With BEEF-vdW, we obtain for barium boride (BaB6) (space group Pm-3m) an elastic constant C33 of 382 GPa, an elastic constant C44 of 106 GPa and an elastic constant C66 of 106 GPa.
With DFT-PBEsol, we obtain for Na2Mg(CO3)2 (space group R-3) an elastic constant C33 of 95.6 GPa, an elastic constant C44 of 21.8 GPa and an elastic constant C66 of 63.6 GPa.
With DFT (r2SCAN), we obtain for rhodochrosite (manganous carbonate) an elastic constant C33 of 126 GPa, an elastic constant C44 of 42.2 GPa and an elastic constant C66 of 61.5 GPa. As measured, it has a C33 of 133 GPa (Brillouin scattering), a C44 of 44.5 GPa (Brillouin scattering) and a C66 of 66 GPa (Brillouin scattering).
Calculations on cubic diamond (carbon) with vdW-DF2 yield an elastic constant C33 of 1018 GPa, an elastic constant C44 of 522 GPa and an elastic constant C66 of 522 GPa. Experimentally, C (Fd-3m) has a C44 of 576 GPa (diamond, 300 K).
Calculations on rock-salt silver monobromide with r2SCAN+rVV10 yield an elastic constant C33 of 77.3 GPa, an elastic constant C44 of 6.8 GPa and an elastic constant C66 of 6.8 GPa. Experimentally, AgBr (Fm-3m) has a C44 of 7.25 GPa (cubic, single crystal, 298 K).
Calculations on nickelous oxide (NiO) (space group Fm-3m) with optB86b-vdW yield an elastic constant C33 of 374 GPa, an elastic constant C44 of 56.6 GPa and an elastic constant C66 of 56.6 GPa. In experiments on NiO (Fm-3m), the C44 is 110 GPa.
With DFT (LDA), we obtain for orthorhombic aluminium tungstate an elastic constant C33 of 123 GPa, an elastic constant C44 of 51.4 GPa and an elastic constant C66 of 27.3 GPa.
With rVV10, we obtain for rock-salt zirconium(IV) carbide an elastic constant C33 of 445 GPa, an elastic constant C44 of 148 GPa and an elastic constant C66 of 148 GPa. When ZrC (Fm-3m) is measured, the C44 is 159.3 GPa (single crystal, 298 K, carbon-deficient, ZrC0.89 to ZrC0.94).
Calculations on α-diarsenic tritelluride with MS2 yield an elastic constant C33 of 43.1 GPa, an elastic constant C44 of 41.4 GPa and an elastic constant C66 of 14.3 GPa.
With DFT-PBEsol, we obtain for sursassite (Mn2Al3Si3O11(OH)3) an elastic constant C33 of 272 GPa, an elastic constant C44 of 59.2 GPa and an elastic constant C66 of 86.4 GPa.
Calculations on bismuth copper selenium oxide (BiCuOSe) (space group P4/nmm) with r2SCANh yield an elastic constant C33 of 112 GPa, an elastic constant C44 of 28.2 GPa and an elastic constant C66 of 47.2 GPa.
Calculations on calcium gadolinium oxoborate (Ca4GdO(BO3)3) (space group Cm) with BEEF-vdW yield an elastic constant C33 of 148 GPa, an elastic constant C44 of 29.7 GPa and an elastic constant C66 of 49.2 GPa.
Calculations on kagome CsTi3Bi5 with LAK yield an elastic constant C33 of 19.4 GPa, an elastic constant C44 of 8.0 GPa and an elastic constant C66 of 22.4 GPa.
Calculations on CaIrO3 (space group Cmcm) with vdW-DF2 yield an elastic constant C33 of 297 GPa, an elastic constant C44 of 56.4 GPa and an elastic constant C66 of 59.6 GPa.
With DFT (LDA), we obtain for CsCl-type thallium monochloride an elastic constant C33 of 55.1 GPa, an elastic constant C44 of 14.6 GPa and an elastic constant C66 of 14.6 GPa. Experimentally, it has a C44 of 7.69 GPa (cubic, single crystal, 298 K).
With RPBE, we obtain for rock-salt lanthanum monotelluride (space group Fm-3m) an elastic constant C33 of 124 GPa, an elastic constant C44 of 8.4 GPa and an elastic constant C66 of 8.4 GPa.